LaOF (Pnma) was studied in r2SCAN meta-GGA, where its E_f equals -4.12 eV/atom. As measured, LaOF (R-3m) has a formation enthalpy of -1211 kJ/mol (powder, 298 K, oxide melt drop solution calorimetry).
BaRu4Sb12 (Im-3) was studied in r2SCAN meta-GGA, where its E_f equals -0.39 eV/atom.
Within r²SCAN+rVV10, BaBi3O5Cl (Cm) is found to have an E_f of -1.67 eV/atom.
Within r2SCAN meta-GGA, NbVInC (P-3m1) is found to have an E_f of -0.46 eV/atom.
MoCuSi2 (P4/nmm) was studied in r2SCAN meta-GGA, where its E_f equals -0.22 eV/atom.
Within r2SCAN meta-GGA, Zr2RhZn (Fm-3m) is found to have an E_f of -0.48 eV/atom.
Within r²SCAN+U, CsCrWCl6 (C2) is found to have an E_f of -1.44 eV/atom.
monoclinic Cu2SiS3 was studied in r²SCANh, where its E_f equals -0.60 eV/atom.
SbCl5·H2O (P1) was studied in optB86b-vdW, where its E_f equals -0.81 eV/atom.
Hf2Co17 (R-3m) was studied in r2SCAN meta-GGA, where its E_f equals -0.07 eV/atom.
Within r²SCAN+rVV10, LiCuS (P4_2/mmc) is found to have an E_f of -0.72 eV/atom.
Ce3U2O10 (Immm) was studied in r²SCAN+U, where its E_f equals -3.76 eV/atom.
Within r2SCAN meta-GGA, CsMn3CdAs3 (P222_1) is found to have an E_f of -0.51 eV/atom.
LiMn2Ti3O8 (R3m) was studied in r2SCAN meta-GGA, where its E_f equals -2.81 eV/atom.
Within vdW-DF3-opt2, WO2Br2 (Cc) is found to have an E_f of -1.51 eV/atom. In the lab, WO2Br2 (phase not stated) shows a formation enthalpy of -170.3 kcal/mol (298 K).
Within DFT (PBE), IrAs3 (Im-3) is found to have an E_f of -0.42 eV/atom.